Calculated properties

Calculations on CsSnIF2 (Cm) with r2SCAN meta-GGA yield an atomic volume of 32 Å3/atom.
Experiment gives SrSnO3 (Pnma) a volume of 13.13 Å³/atom (diffraction). With r2SCAN meta-GGA, we obtain for SrSnO₃ (strontium stannate) (R-3c) an atomic volume of 13 Å3/atom.
With r2SCAN+rVV10, we obtain for Pb₂Sn₂S₃I₂ (P-3m1) an atomic volume of 30 Å3/atom.
Calculations on CaBiI (P4/nmm) with r2SCAN+rVV10 yield an atomic volume of 32 Å3/atom.
Calculations on Ca₃MgCd₄Zn₂ (P4/mbm) with DFT (PBEsol) yield an atomic volume of 23 Å3/atom.
Experiment gives GeO2 (P42/mnm) a volume of 9.21 Å³/atom (diffraction). Calculations on rutile GeO2 (P42/mnm) with r2SCAN meta-GGA yield an atomic volume of 9 Å3/atom.
With r2SCAN+rVV10, we obtain for AgGe2SbTe4 (Cmmm) an atomic volume of 27 Å3/atom.
Calculations on Cs₂Rb₃AgSb₂ (R3m) with r2SCAN+rVV10 yield an atomic volume of 42 Å3/atom.
Calculations on BaCaGe4 (P6/mmm) with DFT (PBEsol) yield an atomic volume of 25 Å3/atom.
Calculations on Rb₂(NO₂)Cl (Pmc2₁) with HSE06+D3 yield an atomic volume of 21 Å3/atom.
With r2SCAN+rVV10, we obtain for Na₂Ba₄O (C222) an atomic volume of 50 Å3/atom.
Calculations on InSnTe₂ (R-3m) with r2SCAN meta-GGA yield an atomic volume of 31 Å3/atom.
With r2SCAN meta-GGA, we obtain for BaPdAs₂ (Cmcm) an atomic volume of 24 Å3/atom.
With r2SCAN meta-GGA, we obtain for SrNi₂Ge (R-3m) an atomic volume of 19 Å3/atom.
Calculations on CsSeCN (P4/nmm) with r2SCAN+rVV10 yield an atomic volume of 29 Å3/atom.
With r2SCAN+D4, we obtain for CuNbBr₃Cl₃ (R3) an atomic volume of 27 Å3/atom.
With r2SCAN meta-GGA, we obtain for BaCdTi₂O₆ (R-3) an atomic volume of 13 Å3/atom.
With r2SCAN meta-GGA, we obtain for CaVO2N (P4mm) an atomic volume of 12 Å3/atom.
When KClO2 (Cmcm) is measured, the volume is 18.07 Å³/atom (293 K, diffraction). Calculations on KClO₂ (potassium chlorite) (Cmcm) with r2SCAN+rVV10 yield an atomic volume of 17 Å3/atom.
Calculations on BaPdGe (P213) with r2SCAN meta-GGA yield an atomic volume of 26 Å3/atom.
In the lab, HBO2 (P21/c) shows a volume of 8.87 Å³/atom (diffraction). Calculations on HBO2 (Pna21) with r2SCAN+rVV10 yield an atomic volume of 7 Å3/atom.
Calculations on Cu₂CoRhO₄ (R-3m) with r2SCAN meta-GGA yield an atomic volume of 11 Å3/atom.
Calculations on Rb₂(OH)Br (P2₁/m) with r2SCAN+rVV10 yield an atomic volume of 25 Å3/atom.
Calculations on Cd₃In₂Te₅Cl₂ (Pmma) with r2SCAN+rVV10 yield an atomic volume of 33 Å3/atom.
With r2SCAN meta-GGA, we obtain for SrCaHg₆ (P-6m2) an atomic volume of 26 Å3/atom.
Calculations on NaB2N2 (P21) with r2SCAN+rVV10 yield an atomic volume of 17 Å3/atom.
Experimentally, SmVO4 (I41/amd) has a volume of 13.89 Å³/atom (diffraction). Calculations on scheelite samarium vanadate with r2SCAN meta-GGA yield an atomic volume of 12 Å3/atom.
With r2SCAN meta-GGA, we obtain for HoTl2In5 (P4/mmm) an atomic volume of 26 Å3/atom.
Calculations on Ag₂SiP₂ (I-42d) with r2SCAN+rVV10 yield an atomic volume of 18 Å3/atom.
With r2SCAN+rVV10, we obtain for Cs₂MnGeCl₆ (Amm2) an atomic volume of 28 Å3/atom.
Calculations on Cu₅Zn₄Ga (P4/nmm) with r2SCAN meta-GGA yield an atomic volume of 13 Å3/atom.
As measured, BaAlGeH (P3m1) has a volume of 21.32 Å³/atom (300 K, diffraction). Calculations on BaAlGeH (P3m1) with r2SCAN meta-GGA yield an atomic volume of 22 Å3/atom.